Simulation summary

compound & space group & method & computed bandgap [eV] & experimental value \\
\hline
In4GaN5 & I-4m2 & GGA-PBEsol & 0.00 & Ga0.2In0.8N (alloy, P63mc): band gap 0.98 eV (film, 10 K, photoluminescence) \\